AuAlClBr3, sheet | TASK (remark: doubtful) | CBM depth below vacuum 2.8 eV
Ag3AsS4 (space group I-42m), (100) surface, 14.1 Å film | DFT-HSE06 | CBM depth below vacuum 4.7 eV
WSSe (space group Pnnm), sheet, 3 layers | r²SCAN+D3(BJ) | CBM depth below vacuum 3.8 eV
scheelite scandium orthovanadate (001), film thickness 7.9 Å | DFT-PBEsol | CBM depth below vacuum 5.4 eV
PbCdOCl2 (space group P21/c), (001) surface, 8.9 Å film | TASK | CBM depth below vacuum 3.0 eV
LiCN₄H₂O (space group P-1), two-dimensional structure, layer number N = 1 | rVV10 | CBM depth below vacuum 1.7 eV
Pb4SnS2Se3 (space group R-3m), (11-20) surface, 8.5 Å film | DFT-PBEsol | CBM depth below vacuum 3.6 eV
AlAsSiS (space group P3m1), two-dimensional structure, 2 ML | rVV10 (remark: doubtful) | CBM depth below vacuum 4.3 eV
Cs₂MgBr₄ (100) (space group I4/mmm), film thickness 10.7 Å | SCAN+rVV10 | CBM depth below vacuum 1.6 eV
Ge₃Si (100) (space group P2₁/m), 13.7 Å slab, dangling bonds saturated with H | DFT-HSE06 | CBM depth below vacuum 3.4 eV
MgZn3O4 (space group P21/m), (010) surface, 4.5 Å film | DFT-HSE06 | CBM depth below vacuum 4.2 eV
Ba₂YO₃F (100) (space group P4/nmm), film thickness 10.8 Å | DFT-PBEsol | CBM depth below vacuum 1.0 eV
Ga₂Si₂O₇ (010) (space group P2₁/c), film thickness 4.7 Å | HSEsol | CBM depth below vacuum 4.4 eV
Th₂NBiO (100) (space group I-4m2), film thickness 4.1 Å | DFT-PBEsol | CBM depth below vacuum 2.3 eV
antimony oxysulfide (Sb₂OS₂) (space group Cmc2₁), (100) slab, film thickness 3.9 Å | DFT-r2SCAN (remark: doubtful: the cells may differ in a second way, such as a distortion that only some of them made, so their differences needn't come from the stated change) | CBM depth below vacuum 4.0 eV
YAuO2 (space group P63/mmc), (10-10) surface, 12.2 Å film | DFT-PBEsol | CBM depth below vacuum 3.0 eV
YAgSe₂ (001) (space group P2₁2₁2₁), film thickness 6.8 Å | DFT-HSE06 | CBM depth below vacuum 3.7 eV
ZrSe2 (space group P-6m2), sheet, 1 layer | r²SCAN+D3(BJ) | CBM depth below vacuum 5.5 eV [experiment: ZrSe2 (P-3m1): electron affinity = 5.02 eV ((001) face, photoemission threshold minus known band gap)]
stannous sulfide (SnS) (space group I4/m), (100) slab, film thickness 11.1 Å | MS0 | CBM depth below vacuum 3.7 eV [experiment: SnS (orthorhombic (GeS-type, Pnma)): electron affinity = 3.78 eV ((100) face, photoemission plus optical absorption)]
PbCdSnTe₃ (010) (space group Imm2), film thickness 6.3 Å | BEEF-vdW | CBM depth below vacuum 4.2 eV
Hf₂SnS₄Se₂ (space group Cm), two-dimensional structure, layer number N = 1 | DFT (LDA) (remark: doubtful) | CBM depth below vacuum 5.5 eV
GeSi₃ (001) (space group Pmmn), 10.9 Å slab, dangling bonds saturated with H | DFT (LDA) | CBM depth below vacuum 3.8 eV
HfPt₂S₂Se₄ (space group C2/m), two-dimensional structure, layer number N = 1 | HSE06+D3 | CBM depth below vacuum 4.3 eV
Rb₂AuCuTe₂, (100) slab, roughly 8 angstroms thick, using the ordered phase's crystallographic axes, outermost rubidium atoms replaced by potassium | DFT-HSE06 | CBM depth below vacuum 2.2 eV
Cd₂Zn₃S₅ (100) (space group C2), film thickness 17.6 Å | r²SCAN+SOC | CBM depth below vacuum 4.4 eV
RbCuTe3 (space group C2/c), (001) surface, 7.7 Å film | r²SCAN+SOC | CBM depth below vacuum 4.6 eV
baddeleyite (zirconium oxide), (001) slab, film thickness 10.4 Å | DFT-PBEsol | CBM depth below vacuum 3.5 eV [experiment: ZrO2 (phase not stated): electron affinity = 2.07 eV]
MgAuP (space group P3m1), (11-20) surface, 10.3 Å film | DFT-r2SCAN | CBM depth below vacuum 4.6 eV
lead hexafluorozirconate (PbZrF₆) (space group Cmme), (110) slab, film thickness 9.3 Å | DFT-r2SCAN | CBM depth below vacuum 3.0 eV
CaLaCuTe₃ (010) (space group P2₁/m), film thickness 6.4 Å | DFT-r2SCAN | CBM depth below vacuum 3.5 eV
Sn2GeS2Se4, sheet | DFT-r2SCAN | CBM depth below vacuum 5.5 eV
dipotassium trisulfide (K₂S₃) (space group Cmc2₁), (100) slab, film thickness 10.8 Å | DFT-HSE06 | CBM depth below vacuum 2.7 eV